Calculated properties

Task: estimate the MS2 result for rutile manganese(II) fluoride (P42/mnm, tetragonal).
Answer: cell volume per atom 13.2 Å3/atom
Experiment gives it a volume of 13.11 Å³/atom (diffraction).

Task: estimate the DFT (r2SCAN) result for Mn3Si (trimanganese silicide) (Fm-3m, cubic).
Answer: cell volume per atom 11.3 Å3/atom
Experiment gives it a volume of 11.71 Å³/atom (diffraction).

Task: estimate the vdW-DF3-opt2 result for alpha-Bi2O3 (P21/c).
Answer: cell volume per atom 16.5 Å3/atom
When Bi2O3 (P21/c) is measured, the volume is 16.47 Å³/atom (diffraction).

Task: estimate the HSE06+D3 result for orthorhombic europium(III) fluoride.
Answer: cell volume per atom 12.6 Å3/atom
In the lab, it shows a volume of 12.74 Å³/atom (diffraction).

Q: What does optB86b-vdW give for tetragonal Ru2Ge3?
A: The cell volume per atom is 15.4 Å3/atom.
In the lab, Ru2Ge3 (P-4c2) shows a volume of 14.76 Å³/atom (diffraction).

Q: What does hybrid DFT (HSE06) give for LiMgVO4 (Cmcm)?
A: The cell volume per atom is 10.7 Å3/atom.
In the lab, LiMgVO4 (Cmcm) shows a volume of 10.80 Å³/atom (293 K, diffraction).

Task: estimate the revPBE result for VOCl (vanadium(III) oxychloride) (Pmmn, orthorhombic) (remark: it relaxed far from the starting structure).
Answer: cell volume per atom 21.8 Å3/atom
When it is measured, the volume is 16.44 Å³/atom (diffraction).

Task: estimate the SCAN result for BeAl6O10 (beryllium hexaaluminate) (P21/c, monoclinic).
Answer: cell volume per atom 8.6 Å3/atom

Task: estimate the DFT (r2SCAN) result for NbRh3 (Pm-3m, cubic).
Answer: cell volume per atom 14.5 Å3/atom
When it is measured, the volume is 14.34 Å³/atom (diffraction).

Task: estimate the DFT (LDA) result for orthorhombic lanthanum indate.
Answer: cell volume per atom 13.5 Å3/atom
Experimentally, it has a volume of 13.97 Å³/atom (295 K, diffraction).

Task: estimate the MS2 result for In4(P2S6)3 (P21/c, monoclinic).
Answer: cell volume per atom 24.1 Å3/atom
In experiments on it, the volume is 22.39 Å³/atom (diffraction).

Task: estimate the HSE06+D3 result for LiN3 (lithium azide) (C2/m, monoclinic).
Answer: cell volume per atom 10.5 Å3/atom

Q: What does vdW-DF-cx give for K2Si2O5 (Cc)?
A: The cell volume per atom is 15.3 Å3/atom.
As measured, K2Si2O5 (Cc) has a volume of 15.15 Å³/atom (150 K, diffraction).

Task: estimate the BLYP result for Ni2MnGa (Fm-3m).
Answer: cell volume per atom 12.8 Å3/atom

Task: estimate the DFT (r2SCAN) result for half-Heusler hafnium nickel tin (F-43m, cubic).
Answer: cell volume per atom 18.7 Å3/atom
When it is measured, the volume is 18.76 Å³/atom (diffraction).

Q: What does PET-OMat (a learned potential that was trained on PBE), at its own relaxed structure and not DFT's give for tetragonal barium carbide?
A: The cell volume per atom is 23.4 Å3/atom.